Cu₂ZnSnSe₄ in Pmm2
functional: the learned potential PET-MAD, at its own relaxed structure and not DFT's
MLIP-relaxed volume: 23.24 Å3/atom
formation energy from a machine learning potential at its own optimized geometries: -0.449 eV per atom
machine-learned force field energy above the hull of competing phases at MLFF-optimised geometries: 35 meV atom⁻¹
measured: Cu2ZnSnSe4 (I-4): formation enthalpy -391.91 kJ/mol (298 K, calorimetry from elements); Cu2ZnSnSe4 (I-42m): volume 22.93 Å³/atom (diffraction)

LiSrH₂I in P4/nmm
functional: DFT (r2SCAN)
mean atomic volume: 21.9 Å3/atom

Na₂MgGeO₄ in C222₁
functional: DFT (r2SCAN)
formation energy per atom: -2.20 eV per atom

Y₂Tl₅O₂ in I4/mmm
functional: r²SCAN+rVV10
current spin polarization (I_maj − I_min)/(I_maj + I_min): 0.0 %
root mean square Fermi velocity: 7.70 10⁵ m/s
lowest Drude plasma frequency in any crystal direction: 1.97 eV
resistivity scaling figure of merit ρ0 × λ: 16.4 10⁻¹⁶ Ω m²
ρ × λ (best axis): 12.0 10⁻¹⁶ Ω m²
product of bulk resistivity and mean free path along the least favourable axis: 65.2 10⁻¹⁶ Ω m²

VSi₂ in I4/mmm
functional: DFT (r2SCAN)
formation energy per atom: -0.39 eV per atom
measured: VSi2 (hexagonal, P6222): formation enthalpy -125.6 kJ/mol

CoAl3Te in P4/nmm
functional: r²SCAN+rVV10
D_calc: 4.56 g/cc
energy relative to competing phases: 132 meV atom⁻¹
cohesive energy (E_coh): 4.06 eV per atom
density of states at the Fermi level: 0.38 per eV per atom

Na2LaI5 in C2/m
functional: DFT (r2SCAN)
computed Eg: 3.37 eV

Pb₂YSbO₆ in Fm3̄m
functional: DFT (r2SCAN)
mean atomic volume: 14.5 Å3/atom
measured: Pb2YSbO6 (C2/c): volume 14.33 Å³/atom (300 K, diffraction)

SrBiAlO₄ in Cm
functional: DFT (r2SCAN)
remark: without LO-TO splitting
highest-frequency Γ mode without LO–TO splitting: 665 1/cm

Rb4Cl in R-3m
functional: rev-vdW-DF2
magnetic moment: 0.00 μB/atom

SrAuAl in P2₁3
functional: DFT (r2SCAN)
D_calc: 6.50 g/cc
cohesive energy (E_coh): 3.62 eV per atom
density of states at the Fermi level: 0.246 per eV per atom

CsLuO₂ in I4̄2d
functional: HSE06, on the structure from r²SCAN, of the electrons alone, at long wavelengths
refractive index from the HSE06 hybrid functional: 1.731
Δn (HSE06): 0.026

CaPbTi₂O₆ in Pm
functional: r²SCAN+rVV10
computed Eg: 2.08 eV

AuBe₂ in Fd3̄m
functional: DFT (r2SCAN)
formation energy per atom: -0.12 eV per atom

SrLa₄Ti₄O₁₅ in P3̄c1
functional: DFT (r2SCAN)
magnetic moment: 0.00 μB/atom

Li₅Pt₃Sb₃ in R3m
functional: DFT (r2SCAN)
formation energy per atom: -0.61 eV per atom

MoTcRh₂ in I4̄m2
functional: DFT (r2SCAN)
computed Eg: 0.00 eV

TlSbTe₂ in R3̄m
functional: DFT (r2SCAN)
D_calc: 7.05 g/cc
cohesive energy (E_coh): 2.54 eV per atom
measured: density 7.34 g/cm³ (X-ray density)

YbNiBN in P4/nmm
functional: DFT (r2SCAN)
mean atomic volume: 11.1 Å3/atom

Cs2RbYF6 in Fm-3m
functional: HSE06, of the electrons alone, at long wavelengths
optical anisotropy Δn: 0.000
optical index n: 1.430

Mn₂Cu₄InSn in R3̄m
functional: DFT (r2SCAN)
formation energy per atom: -0.03 eV per atom

SrLa₂Ga₂O₇ in I4/mmm
functional: DFT (r2SCAN)
high-frequency dielectric constant ε∞: 4.31
wavenumber of the softest optical phonon: 79 1/cm
highest Γ-point phonon frequency including LO–TO splitting: 745 1/cm

KPb₂Cl₅ in P2₁/c
functional: r²SCAN+rVV10
computed Eg: 4.03 eV
measured: band gap 4.79 eV (monoclinic)

Na₂AgSn in F4̄3m
functional: isotropic Eliashberg theory in PBEsol
superconducting transition temperature from isotropic Eliashberg theory: 0.2 K

Cs₂Zn₂Te₅ in C2/m
functional: DFT-PBEsol
formation energy per atom: -0.59 eV per atom

PtCd in P4/mmm
functional: DFT (r2SCAN)
hyperbolic bandwidth: 0.00 eV
C* (CIE L*C*h): 6
lightness index L*: 80
a*: 1
CIELAB yellow-blue coordinate b*: 6
plasma energy (minimum over polarisation directions): 6.73 eV

YOs₂SiC in Cmcm
functional: DFT (r2SCAN)
magnetic moment: 0.00 μB/atom

CaZnGa in P6̄m2, wavelength: 574, thickness: 10
functional: DFT-PBEsol
C* (CIE L*C*h): 15
solar absorptance αs (flat surface): 34 %
T_vis (10 nm film): 35 %
hyperbolic bandwidth: 0.00 eV

Nb₂Au in P4/nmm
functional: DFT-PBEsol
D_calc: 12.20 g/cc
density of states at the Fermi level: 0.87 per eV per atom

Mg₂In₂Te₅ in P3̄m1
functional: G0W0@r²SCAN
lowest direct r2SCAN+G0W0 bandgap: 1.37 eV
energy of the minimum direct gap above Eg in r²SCAN-based G₀W₀: 0.04 eV

CsMgSb in P6̄m2
functional: hybrid DFT (HSE06)
computed Eg: 1.42 eV

AuInS2 in R-3m, temperature: 300
functional: Boltzmann equation in PET-MAD (on a structure that the potential relaxed and DFT didn't)
cutoff MFP giving half of the total lattice thermal conductivity at 300 K by the BTE with a machine-learned force field: 48.6 nm